compound & space group & case & theory & remark & result & lab value \\
\hline
rhombohedral calcium dibromide (CaBr$_{2}$) & R$\bar{3}$m & - & HSE06+BSE & doubtful: the reference from which the result counts may be unsound & lowest direct exciton binding energy 0.615 eV & - \\
r-BN & R3m & at 4.5 GPa & HSE06+BSE & - & lowest direct exciton binding energy 0.728 eV; optical gap (lowest bright exciton) 5.334 eV; n(589 nm) with excitonic effects 2.259 & BN (cubic, F-43m) at ambient pressure: refractive index 2.097 (at 712.5 nm, 300 K); BN (hBN, P63/mmc) at ambient pressure: exciton binding energy 149 meV (single crystal, optical absorption and cathodoluminescence) \\
orthorhombic SiGeO$_{4}$ & C222$_{1}$ & - & HSE06+BSE & - & lowest direct exciton binding energy 1.203 eV; optical gap (lowest bright exciton) 5.576 eV; n(589 nm) with excitonic effects 1.645 & - \\
theta-aluminum(III) oxide & C2/m & ε_[010] = -1.5%, uniaxial & HSE06+BSE & - & lowest direct exciton binding energy 0.559 eV; optical gap (lowest bright exciton) 6.401 eV; n(589 nm) with excitonic effects 1.771 & unstrained Al2O3 (R-3c): exciton binding 0.13 eV (from a model of the critical points, by vacuum ultraviolet spectroscopy); unstrained Al2O3 (sapphire, R-3c): refractive index 1.77 (visible) \\
trigonal HgB$_{2}$C$_{8}$N$_{8}$ & P$\bar{3}$m1 & - & HSE06+BSE & - & lowest direct exciton binding energy 2.043 eV; n(589 nm) with excitonic effects 1.638 & - \\
monoclinic KRbCs$_{2}$Cl$_{3}$F & Pm & - & HSE06+BSE & - & lowest direct exciton binding energy 1.136 eV; optical gap (lowest bright exciton) 5.044 eV; n(589 nm) with excitonic effects 1.681 & - \\
cubic yttrium scandium fluoride (YScF$_{6}$) & Fm$\bar{3}$m & - & HSE06+BSE & - & lowest direct exciton binding energy 2.983 eV; optical gap (lowest bright exciton) 7.073 eV; n(589 nm) with excitonic effects 1.497 & - \\
tetragonal BeCN$_{2}$ & I$\bar{4}$m2 & ε_[001] = -2%, uniaxial & HSE06+BSE & doubtful: the reference from which the result counts may be unsound & lowest direct exciton binding energy 1.185 eV & - \\